Computed values

According to r2SCANh, La2MoO6 (I-42m) (at 12 GPa) has a calculated electronic band gap of 4.61 eV. Experimentally, La2MoO6 (I-42m) at ambient pressure has a band gap of 3.65 eV (powder, absorption edge from reflection spectrum).

At the WC level, rock-salt InN (biaxial ε_∥ = -1.6%, (001) plane) shows a calculated electronic band gap of 0.00 eV. Experiment gives unstrained InN (phase not stated) a band gap of 0.7 eV (typical value).

At the vdW-DF-cx level, Ca2FN (No. 227) shows a calculated electronic band gap of 1.99 eV.

At the WC level, CrIr6Ta (No. 123) shows a calculated electronic band gap of 0.00 eV.

According to DFT (PBEsol), GeTi (No. 123) has a calculated electronic band gap of 0.00 eV.

At the LAK level, Ge2TiV5 (No. 115) (at p = 12 GPa) shows a calculated electronic band gap of 0.00 eV.

According to rev-vdW-DF2, Hg2SO4 (P2/c) has a calculated electronic band gap of 1.84 eV.

According to DFT (PBEsol), Ge3Se4 (No. 12) (biaxial ε_∥ = +0.8%, (010) plane) has a calculated electronic band gap of 0.00 eV.

At the hybrid DFT (HSE06) level, At6Rb2Te (No. 87) shows a calculated electronic band gap of 1.68 eV.

At the rVV10 level, C2H4N2Se2 (No. 14) (at p = 0.5 GPa) shows a calculated electronic band gap of 1.51 eV.

At the HSE03 level, Mo4ReS9Te (No. 8) shows a calculated electronic band gap of 0.00 eV.

According to GW (G0W0 from r2SCAN), Al4GaN5 (No. 82) (+3% uniaxial strain parallel to [110]) has a calculated electronic band gap of 4.62 eV.

According to r2SCAN0, BeCd3SeTe3 (No. 156) has a calculated electronic band gap of 2.37 eV.

According to CAM-B3LYP, Ag2BaF2SrTe2 (No. 99) has a calculated electronic band gap of 4.85 eV.

At the TPSS level, LaYNi4Ga2 (P-6m2) (+3.6% biaxial strain in the (0001) plane, other dimensions held) shows a calculated electronic band gap of 0.00 eV.

At the TASK level, W4Mo3 (I4/mmm) (-1% uniaxial strain along [110]) shows a calculated electronic band gap of 0.00 eV.

At the hybrid DFT (HSE06) level, TiIr2Ga (I4/mmm) shows a calculated electronic band gap of 0.00 eV.

According to HSE06+D3(BJ), AgAuS (Ima2) has a calculated electronic band gap of 0.71 eV.

According to TASK, ilmenite AgO3Sb (No. 148) has a calculated electronic band gap of 1.41 eV. Measurements on it find a band gap of 2.5 eV (ilmenite, ceramic, 300 K, spectroscopic ellipsometry).

At the hybrid DFT (HSE06) level, GeN2Zn (No. 160) shows a calculated electronic band gap of 0.51 eV. Experiment gives GeN2Zn (Pna21) a band gap of 3.4 eV (direct).

According to PBEsol+SOC, TiCo2P2 (I4/mmm) (on the lattice of ZrCo2P2) has a calculated electronic band gap of 0.00 eV.

At the TPSSh level, AgSe2Y (No. 12) (ε_biax = +3% in the (100) plane, all other strains zero) shows a calculated electronic band gap of 2.47 eV.

According to BEEF-vdW, NbNiNO (P4/nmm) has a calculated electronic band gap of 0.00 eV.

At the r2SCAN+rVV10 level, Fe2GeNi9 (No. 123) shows a calculated electronic band gap of 0.00 eV.